DFT results

With r2SCAN+rVV10, we obtain for monoclinic Bi2Se3 [C2/m, no. 12] a mean atomic volume of 28.8 Å^3/atom. When Bi2Se3 (R-3m) is measured, the volume is 28.38 Å³/atom (diffraction).

With DFT (r2SCAN), we obtain for KBeH3 perovskite a mean atomic volume of 9.3 Å^3/atom. Experimentally, KBeH3 (P21/c) has a volume of 16.82 Å³/atom (diffraction).

With DFT (r2SCAN), we obtain for TiCu2 [Cmcm] a mean atomic volume of 13.1 Å^3/atom.

With r2SCAN+rVV10, we obtain for trigonal LuGeTaO6 [P312, no. 149] a mean atomic volume of 11.7 Å^3/atom.

Calculations on demicheleite-(Cl) (BiSCl) [Pnma] with r2SCAN+rVV10 yield a mean atomic volume of 24.2 Å^3/atom. Experiment gives it a volume of 25.33 Å³/atom (diffraction).

With DFT (r2SCAN), we obtain for ThFe3Co2 [P6/mmm] a mean atomic volume of 15.0 Å^3/atom.

Calculations on rhombohedral BaBi3Po6 [R-3m, no. 166] with r2SCAN+rVV10 yield a mean atomic volume of 38.2 Å^3/atom.

Calculations on cubic LaY3 [Pm-3m, no. 221] with r2SCAN+rVV10 yield a mean atomic volume of 33.9 Å^3/atom.